## ScTi2VO6 (R3), neutral Ti-on-Sc antisite, 40-atom cell
DFT-HSE06 results
remark: doubtful
total spin moment per cell: 7 Bohr magnetons
largest local magnetic moment (spin contribution): 2.467 Bohr magnetons

## PbClBr (Pnma), (110) surface plane, 7.8 Å film
SOGGA results
remark: doubtful: it includes the strain energy of another functional's geometry
surface energy per unit area: 0.17 J m-2

## manganese(II) antimonate (P-31m)
DFT-r2SCAN results
largest local magnetic moment (spin contribution): 4.490 Bohr magnetons
experiment: MnSb2O6 (P321): ordered moment 4.6 μB (for Mn, at 2.6 K, by neutron diffraction, on a powder)

## TiV2C2 (R-3m), (11-20) surface plane, 5.9 Å film
DFT-r2SCAN results
WF: 3.56 eV

## AuAl8 (I4/mmm), (001) surface, 6.0 Å film
DFT (LDA) results
WF: 4.68 eV

## Cu2SnTe3 (Cm), Mg dopant on a Cu site, 1 in 10
MS1 results
density of states within about 0.4 eV of the Fermi energy: 0.288 states/eV per atom

## Y5CS5 (C2/m), (100) surface plane, 11.5 Å film
DFT-r2SCAN results
surface energy per unit area: 1.38 J m-2

## Ba3SrTa2O9 (P-3m1), Cs dopant on a Ba site (12-fold site), 11.1% Cs
DFT-HSE06 results
remark: doubtful: the k-mesh, or the interpolation on it, may be too coarse
computed widest band gap in the vicinity of the Fermi level: 4.419 eV
computed occupied-unoccupied gap: 0.032 eV